First-principles data

MACE-MPA-0+D3(BJ) (machine-learned potential) run on ordered ZnS0.5Se0.5 (R3m), at p = 3 GPa finished: volume = 20 Å^3/atom
rVV10 run on Mn2SbPSe6 (R3), +1.2% biaxial strain in the (0001) plane finished: unit-cell parameter a = 6.638 Å, unit-cell edge length c = 19.32 Å, crystal density = 4.977 g/cc, average distance from each atom to its closest neighbor = 2.467 Å, minimum first-shell distance around Se = 2.316 Å, longest Se–X distance (X = first-shell neighbor) = 2.760 Å
rev-vdW-DF2 run on ordered Sn0.5Ge0.5O (P4/nmm), +2% [110] uniaxial strain finished: lowest optical phonon frequency at Γ (imaginary shown as negative) = -73.95 cm⁻¹
PET-OMat-S (machine-learned potential) run on rock-salt ZrN (Fm-3m) finished: volume = 12 Å^3/atom [expt.: volume = 11.99 Å³/atom (diffraction)]
revTPSS run on TaWC2 (Pmm2) finished: density of states within about 0.2 eV of the Fermi energy = 0.608 states/eV per atom, average Fermi velocity = 3.754 10⁵ m/s
GGA-PBE run on Hf4AlN3 (P63/mmc) finished: unit-cell parameter a = 3.196 Å, unit-cell edge length c = 24.82 Å, crystal density = 11.84 g/cc, average distance from each atom to its closest neighbor = 2.334 Å, minimum first-shell distance around Al = 2.948 Å, longest Al–X distance (X = first-shell neighbor) = 3.196 Å
LAK run on ordered AlP0.6As0.4 (I-4m2) finished: volume = 22 Å^3/atom
GGA-PBE run on Ni5AgIn6 (Pmmm) finished: unit-cell parameter a = 4.427 Å, lattice parameter b = 5.480 Å, unit-cell edge length c = 9.172 Å, crystal density = 8.135 g/cc, average distance from each atom to its closest neighbor = 2.651 Å, minimum first-shell distance around Ni = 2.601 Å